Task: estimate the PBEsol result for rock-salt SnS.
Answer: cell parameter a 5.731 Å, density ρ 5.320 g/cm^3, avg. NN distance rNN 2.866 Å, shortest S–neighbor distance in the first coordination shell 2.866 Å and maximum first-shell bond length around sulfur 2.866 Å
In experiments on it, a = 5.8 Å (diffraction). In experiments on SnS (herzenbergite, Pnma), the density is 5.197 g/cm³ (calculated from cell, X-ray).

Q: What does rSCAN give for InGaN2 (P-4m2)?
A: The lowest Γ-point phonon frequency excluding acoustic modes (imaginary reported as negative) is 162.7 cm⁻¹.

Q: What does r²SCAN give for GaN (P-6m2, no. 187)?
A: The density of electronic states g(E) within roughly 0.2 eV on either side of the Fermi level is 0.197 states/eV per atom, the average band velocity magnitude at EF is 5.032 10⁵ m/s and the energy difference ΔE with respect to the wurtzite phase is 954.6 meV per atom.

Q: What does PBE give for Ge (P63/mmc) (remark: doubtful)?
A: The average band velocity magnitude at EF is 12.19 10⁵ m/s.

Task: estimate the r²SCAN result for half-Heusler MnCoSb.
Answer: magnetic moment per atom 1.02 μ_B/atom
In the lab, it shows a saturation moment per atom of 1.33 μB (C1b).

Task: estimate the PBEsol+U+D3 result for AlLiO2 (R-3m, no. 166) (remark: doubtful).
Answer: hole effective mass (harmonic mean over directions) 1.211 m_0

Q: What does PBEsol+SOC give for HfZr3O8 (P-4m2) (-2.4% biaxial strain in the (001) plane, other dimensions held)?
A: The electron effective mass is 0.83 m_0.

Q: What does LDA give for K3Cl2I (P-6m2, no. 187) (at 4 GPa)?
A: The lowest Γ-point phonon frequency excluding acoustic modes (imaginary reported as negative) is 73.41 cm⁻¹ and the average high-frequency dielectric constant is 3.001.

Task: estimate the PBE result for FeCrNa2F6 (C2/m, no. 12).
Answer: magnetic moment per atom 0.75 μ_B/atom

Task: estimate the PBE result for Fe3Ni5Zn2 (P4/mmm) (+0.75% biaxial strain in the (001) plane).
Answer: magnetic moment per atom 1.02 μ_B/atom

Q: What does PBEsol give for MoNbO5 (Amm2, no. 38) (+2% biaxial strain in the (010) plane, other dimensions held)?
A: The density of electronic states g(E) within roughly 0.2 eV on either side of the Fermi level is 0.278 states/eV per atom, the near-EF spin polarization is 17.45 % and the direction-averaged in-plane stress σip (positive for tension) is 8.798 GPa.

Task: estimate the revPBE+D3(BJ) result for ordered AlP0.5As0.5 (R3m, no. 160) (at 3 GPa).
Answer: mean atomic volume 20.2 Å³ per atom

Task: estimate the PBE result for CrZrN2 (P4/mmm, no. 123).
Answer: K0 226 GPa

Task: estimate the LDA result for Cu2Ni (Fm-3m, no. 225).
Answer: lowest Γ-point phonon frequency excluding acoustic modes (imaginary reported as negative) 197.8 cm⁻¹

Task: estimate the PBEsol result for ordered In0.5Ga0.5As (Cm, no. 8).
Answer: density ρ 5.481 g/cm^3, avg. NN distance rNN 2.496 Å, cell parameter a 7.173 Å, lattice constant b 12.43 Å, c 6.815 Å and β angle of the conventional unit cell 90.00 deg

Q: What does PBE+D3(BJ) give for ordered Bi2S1.5Te1.5 (P2/m, no. 10)?
A: The formation energy from the elements is -0.32 eV atom⁻¹.

Task: estimate the PBE+U result for wolframite-type ReMnO4.
Answer: formation energy from the elements -2.05 eV atom⁻¹

Q: What does MACE-MPA-0 (machine-learned potential) give for SnSi4C3Ge2 (P3m1, no. 156) (remark: without LO-TO splitting)?
A: The highest phonon wavenumber at q = 0 (without LO–TO splitting) is 798 cm⁻¹.

Task: estimate the PBEsol result for ordered In0.4Ga0.6P0.4As0.6 (Imm2, no. 44) (-3% uniaxial strain along [001]).
Answer: maximum first-shell bond length around gallium 2.457 Å and mean transverse normal strain 1.037 %

Task: estimate the PET-OMat-S+D3(BJ) (machine-learned potential) result for 1T-SnSe2 (at 8 GPa).
Answer: mean atomic volume 21.9 Å³ per atom
When SnSe2 (P-3m1) at ambient pressure is measured, the volume is 25.74 Å³/atom (diffraction).

Q: What does r²SCAN give for scheelite-type TcAgO4 (at 3 GPa)?
A: The electron effective mass is 1.08 m_0.

Q: What does HSE06@PBE give for rutile SnO2 (P42/mnm) (+2% biaxial strain in the (001) plane)?
A: The calculated band gap is 2.52 eV.
Measurements on SnO2 (P42/mnm) find a band gap of 3.7 eV (n-type).

Task: estimate the WC result for cristobalite-like BPO4.
Answer: mean atomic volume 10.7 Å³ per atom
Measurements on BPO4 (I-4) find a volume of 10.38 Å³/atom (diffraction).

Q: What does mBJ give for PbMg2 (Fm-3m, no. 225) (at 6 GPa) (remark: doubtful: the gap is so narrow that the bands may be inverted)?
A: The hole effective mass (harmonic mean over directions) is 0.138 m_0.
When PbMg2 (Fm-3m) at ambient pressure is measured, the hole mass is 0.35 m_e.